First-principles data

| compound | space group | system | lab value | method | remark | result |
|---|---|---|---|---|---|---|
| TaN | I4₁md | (001) plane strained biaxially by +2% | - | DFT (r2SCAN) | - | ε⊥ (normal to the (001) plane) -0.871 % |
| PbTiS3 | Pm-3m | - | - | PET-OMat-S (machine-learned potential) | - | volume per atom 21.7 Å3/atom |
| ScAlN₂ | P3m1 | - | - | AM05 | doubtful | harmonic average of the effective mass of holes over crystal directions 4.747 mₑ |
| Ti₄AlN₃ | P6₃/mmc | (0001) plane strained biaxially by -1% | unstrained Ti4AlN3 (hexagonal, P63/mmc): a = 2.988 Å, density 4.76 g/cm³ (calculated from lattice parameters) | DFT (PBEsol) | - | a 2.935 Å; c 23.39 Å; D_calc 4.960 g cm⁻³; average distance from each atom to its closest neighbor 2.156 Å; minimum distance from Ti to its nearest neighbors 2.041 Å; maximum distance from Ti to its first-shell neighbors 2.110 Å |
| CoPtCu₂Al₈ | C222 | - | - | DFT (PBE) | - | calculated VBM–CBM gap 0.00 eV |
| ZrTi₃Si₈ | Cm | - | - | DFT (PBE) | doubtful: it includes the strain energy of another functional's geometry | E_f -0.57 eV atom⁻¹ |
| ScAl₂N₃ | P3m1 | (0001) plane strained biaxially by +2% | - | GW (G0W0 from LDA) | - | calculated direct band gap 4.176 eV |
| C54 TiSi₂ | - | under an applied pressure of 12 GPa | - | DFT (PBEsol) | without LO-TO splitting | ω_max(Γ) 489 cm-1 |
| BaCd₂P₂ | P3̄m1 | (0001) plane strained biaxially by -0.8% | unstrained BaCd2P2 (P-3m1): band gap 1.46 eV (powder, photoluminescence) | hybrid DFT (HSE06) | - | calculated direct band gap 1.236 eV |
| 4H-SiC | - | starting from P63mc structure 2 | - | PET-MAD-S 1.6 (machine-learned potential) | - | relative energy vs. the R3m polymorph 0.07 meV per atom |
| TaW2Mo3 | Pm | +0.75% uniaxial strain along [100] | - | DFT (PBEsol) | - | volume per atom 15.8 Å3/atom |
| V₂CN | P3̄m1 | uniaxial [0001] strain of +2%, laterally clamped | - | DFT (PBEsol) | - | net magnetization 0.07 μ_B/atom |
| PbSrTa₂O₆ | P4/mmm | - | - | DFT (PBEsol) | - | volume per atom 13.1 Å3/atom |
| LaH₂F | P6/mmm | uniaxial strain ε = +0.8% along [112̄0] | - | SevenNet-0 (machine-learned potential) | - | min. optical phonon freq. at Γ (imag. as negative) 53.34 cm-1 |
| Sc₅YN₆ | C2/m | - | - | LDA (VWN) | - | calculated VBM–CBM gap 0.00 eV |
| V₆Mn₇Ga₁₃ | R3̄m | - | - | DFT (PBE) | - | calculated lowest unoccupied minus highest occupied band energy on the Brillouin-zone sampling grid (can exceed the band gap, 0 if smaller than 0.1 eV) 0.00 eV |
| TlZnLaMoO₆ | F4̄3m | - | - | DFT (PBE) | - | E_f -1.93 eV atom⁻¹ |
| VPtS₂Se₂ | P3̄m1 | - | - | revTPSS | - | DOS within ~0.2 eV of EF 0.515 states/eV per atom; degree of spin polarisation around EF 72.61 %; max. atomic spin moment ms 1.390 μ_B |
| TaNBr | Cmmm | under an applied pressure of 4 GPa | - | DFT (PBE) | - | calculated VBM–CBM gap 0.00 eV |
| HfZrGa | Ima2 | - | - | DFT (PBE) | - | DOS within ~0.2 eV of EF 0.870 states/eV per atom |
| Pt₃Ni₅Ge₃Si₅ | Pm | (001) plane strained biaxially by +0.5% | - | BLYP | - | DOS within ~0.4 eV of EF 0.297 states/eV per atom |
| Ga₅AlBi₆ | Cm | - | - | PET-OMat-S (machine-learned potential) | without LO-TO splitting | ω_max(Γ) 263 cm-1 |
| Ta₂NbC₃ | P6̄m2 | uniaxial strain ε = -2% along [0001] | - | DFT (r2SCAN) | - | volume per atom 13.0 Å3/atom |
| In3Ga | Cmmm | - | - | PET-OMAD-S (machine-learned potential) | doubtful: it relaxed to a cell whose proportions differ from the given one's by over 8% | min. optical phonon freq. at Γ (imag. as negative) 41.19 cm-1 |
| NiAs-type SnCu | P63/mmc | +1% uniaxial strain along [0001] | - | DFT (r2SCAN) | without LO-TO splitting | ω_max(Γ) 220 cm-1 |
| Hf₃Se₅Te | - | isolated sheet | - | HSE06@PBE | - | calculated VBM–CBM gap 1.21 eV |
| Pb3Zr2TiO9 | Cm | +0.75% uniaxial strain along [001] | - | CHGNet 0.3.0+D3(BJ) (machine-learned potential) | - | volume per atom 14.1 Å3/atom |
| gamma-CuBr | F-43m | - | - | MS2 | - | relative energy vs. the Pa3̄ polymorph -21.24 meV per atom |
| Sr₂ZrVO₆ | P4/mmm | - | - | DFT (PBE) | - | DOS within ~0.2 eV of EF 0.287 states/eV per atom; degree of spin polarisation around EF 91.80 %; max. atomic spin moment ms 1.024 μ_B |
| CoBC | P6̄m2 | under an applied pressure of 3 GPa | - | DFT (PBE) | - | calculated VBM–CBM gap 0.00 eV |
| HfSeTe | P6̄m2 | in the unit cell of MoSeTe | - | r²SCAN+rVV10 | - | DOS within ~0.2 eV of EF 0.696 states/eV per atom |
| Hf2ZrTi2N5 | R-3m | -1.5% uniaxial strain along [0001] | - | MACE-MPA-0 (machine-learned potential) | - | E(ε) − E(0) 2.302 meV per atom; σ_uniaxial (tensile > 0) -4.471 GPa |